First-principles data

* barium pyrovanadate(110) surface (space group #12), 12.3 Å thick: PBEsol (remark: doubtful: the cells may differ in a second way, such as a distortion that only some of them made, so their differences needn't come from the stated change) E_surf 0.38 J/m2
* Ti2N2O(010) surface (space group #36), 6.0 Å thick: N12-SX calculated band gap 3.35 eV
* YBiO3 (space group #148): PBEsol calculated band gap 2.49 eV [experiment: YBiO3 (defective fluorite-type cubic, Fm-3m): smallest direct gap 3.6 eV (film, spectroscopic ellipsometry and optical transmission)]
* Ti4C3As (space group #194), boron-for-carbon substitution (site 1 of 2), x_B = 5.56%: r2SCAN density of states within about 0.4 eV of the Fermi energy 0.336 states/eV per atom
* Sr2CoOsO6(100) surface (space group #87), 5.5 Å thick: PBEsol+SOC (remark: doubtful) calculated band gap 0.00 eV
* Ca2Pt2Cd, film, in (010) orientation,, about 9 Å thick, with palladium in place of the outermost platinum: HSE06 density of states within about 0.2 eV of the Fermi energy 0.285 states/eV per atom
* BaCuZn2 (space group #166): PBEsol C13 19.50 GPa, C33 75.59 GPa, C44 5.89 GPa, Poisson's ratio νH in the Hill approximation 0.347
* Si4CSn3 (space group #8): PBEsol heat of formation 0.25 eV per atom
* AgAu3Cd2O8 (space group #2): HSE06 calculated band gap 2.28 eV
* Sc6ZnBi2 (space group P-62m), (10-10) surface, 20.2 Å film: HSE06 (remark: doubtful: it includes the strain energy of another functional's geometry) E_surf 1.06 J/m2
* Ge6STe5 (space group #6), neutral tellurium vacancy (site 4 of 5), 24-atom supercell, referenced to the pure elements: HSE06 (remark: doubtful: it includes the strain energy of another functional's geometry) energy of formation 1.82 eV
* ordered Mg0.8Zn0.2Ag(110) surface (space group #123), 6.9 Å thick: HSE06 (remark: doubtful: it includes the strain energy of another functional's geometry) E_surf 0.86 J/m2